BaGdFe2O5 (Pmma): calculated and measured properties

Volume. Calculations give 13.23 Å³/atom with r2SCAN+U. Experiment gives 13.10 Å³/atom (diffraction).